Calculated properties

Ni9As (space group P-1, #2); DFT-PBE; largest atomic moment 0.48 μB; magnetisation 0.38 T; size of the spin polarisation at Fermi level 69 %; lead of parallel spins over the best other order 13 meV per magnetic atom
Sc2In (space group P63/mmc, #194); DFT-r2SCAN; largest atomic moment 0.42 μB; magnetisation 0.16 T; size of the spin polarisation at Fermi level 81 %
Cu3FeO4 (space group Ibam, #72); DFT-r2SCAN; largest atomic moment 3.86 μB; magnetisation 0.00 T; lead of parallel spins over the best other order -44 meV per magnetic atom
Ti2MnPtSb2 (space group R3m); DFT-r2SCAN (remark: the magnetic order is undecided); largest atomic moment 2.47 μB; magnetisation 0.10 T; size of the spin polarisation at Fermi level 99 %
Y2TiVO6 (space group P21/c, #14); DFT-PBE; largest atomic moment 1.79 μB; magnetisation 0.00 T; lead of parallel spins over the best other order -13 meV per magnetic atom
GdHg6In (space group P63/mmc, #194); DFT-r2SCAN; largest atomic moment 7.43 μB; magnetisation 0.47 T; size of the spin polarisation at Fermi level 40 %; lead of parallel spins over the best other order 27 meV per magnetic atom
Cs2Co2O5 (space group P63, #173); DFT-r2SCAN; largest atomic moment 2.65 μB; magnetisation 0.00 T
Eu2C6HS (space group R3m, #160); DFT-r2SCAN; largest atomic moment 6.73 μB; magnetisation 1.21 T; size of the spin polarisation at Fermi level 37 %; lead of parallel spins over the best other order 8 meV per magnetic atom
CoCrO4 (cobalt chromate) (space group F-43m, #216); r2SCAN+U; largest atomic moment 2.48 μB; magnetisation 0.26 T; lead of parallel spins over the best other order 0.0 meV per magnetic atom
ZnMnWBr7 (space group C2); r2SCAN+U+rVV10; largest atomic moment 4.43 μB; magnetisation 0.00 T; lead of parallel spins over the best other order -134.9 meV per magnetic atom
LiGdO2 (space group P21/c, #14); DFT-HSE06; largest atomic moment 6.87 μB; magnetisation 0.00 T; lead of parallel spins over the best other order -2 meV per magnetic atom
Ni2FeS3 (space group R-3, #148); DFT-r2SCAN; largest atomic moment 3.23 μB; magnetisation 0.27 T
KVAs (space group P4/nmm, #129); DFT-r2SCAN; largest atomic moment 1.50 μB; magnetisation 0.00 T; size of the spin polarisation at Fermi level 0.0 %; lead of parallel spins over the best other order -93.7 meV per magnetic atom
NbMn2B4 (space group Immm); DFT-r2SCAN; largest atomic moment 2.37 μB; magnetisation 0.88 T; size of the spin polarisation at Fermi level 26 %; lead of parallel spins over the best other order 62 meV per magnetic atom
B31 manganese phosphide; DFT-r2SCAN; largest atomic moment 2.25 μB; magnetisation 0.00 T; size of the spin polarisation at Fermi level 0.0 %; lead of parallel spins over the best other order -26.2 meV per magnetic atom; vs experiment: ordered moment = 1.3 μB (for Mn), saturation moment per atom = 0.6 μB (B31, 2S per Mn from saturation magnetization)
MnFePt2 (space group P4/mmm, #123); DFT-PBE; largest atomic moment 3.64 μB; magnetisation 0.72 T; size of the spin polarisation at Fermi level 64 %; lead of parallel spins over the best other order -172 meV per magnetic atom